Simulation summary

Task: estimate the LDA result for trigonal CdZn5O6 (space group P3m1) (ε_biax = +1% in the (0001) plane, all other strains zero) (remark: doubtful: the gap is so narrow that the bands may be crossed or inverted).
Answer: calculated band gap 0.12 eV

Task: estimate the GGA-PBEsol result for tetragonal RuNi3CuAl5 (space group P4mm).
Answer: calculated band gap 0.00 eV

Q: What does PBE0@PBE give for rhombohedral lithium tantalate (space group R-3c)?
A: The calculated band gap is 5.75 eV.
Measurements on LiTaO3 (R3c) find a band gap of 4.8 eV (powder, UV-vis diffuse reflectance).

Q: What does GGA-PBEsol give for a sheet of Zr4S5Se3 (+1.6% biaxial strain in its plane)?
A: The calculated band gap is 0.81 eV.

Task: estimate the HSE result for rock-salt lead(II) selenide.
Answer: calculated band gap 0.73 eV
As measured, it has a band gap of 0.27 eV (cubic, 300 K).

Task: estimate the GGA-PBE result for tetragonal SiWO5 (space group I4mm).
Answer: calculated band gap 1.62 eV

Q: What does r²SCAN give for Ni5Zn2Al3 (space group P4/mmm)?
A: The calculated band gap is 0.00 eV.

Q: What does LAK give for Al4PAs2Sb (space group Pm)?
A: The calculated band gap is 1.35 eV.

Task: estimate the BLYP+U result for 15R-zinc(II) sulfide (space group R3m) (under an applied pressure of 9 GPa).
Answer: calculated band gap 3.29 eV
When ZnS (phase not stated) at ambient pressure is measured, the band gap is 3.67 eV.

Q: What does PBE0@PBE give for ZrSiO4 (space group Cmmm) (at 6 GPa)?
A: The calculated band gap is 4.11 eV.
In experiments on ZrSiO4 (phase not stated) at ambient pressure, the band gap is 6.5 eV (approximate).

Q: What does GGA-PBE give for CsCl-type MnZn (+1.6% equibiaxial strain in (001))?
A: The calculated band gap is 0.00 eV.

Q: What does PBE0@PBE give for trigonal GeSi5C6 (space group P31m) (cell parameters taken from SnSi5C6)?
A: The calculated band gap is 3.95 eV.

Task: estimate the PW91 result for an isolated sheet of tungsten disulphide.
Answer: calculated band gap 1.80 eV

Task: estimate the GGA-PBEsol result for tetragonal CuCrTe2 (space group P-4m2) (cell parameters taken from CuAsTe2).
Answer: calculated band gap 0.00 eV

Q: What does r²SCAN give for tetragonal NbCo2Al (space group P4/mmm) (cell parameters taken from MoCo2Al)?
A: The calculated band gap is 0.00 eV.

Task: estimate the HSE03 result for tetragonal LaSi2TaO8 (space group I-4m2) (under an applied pressure of 5 GPa).
Answer: calculated band gap 4.47 eV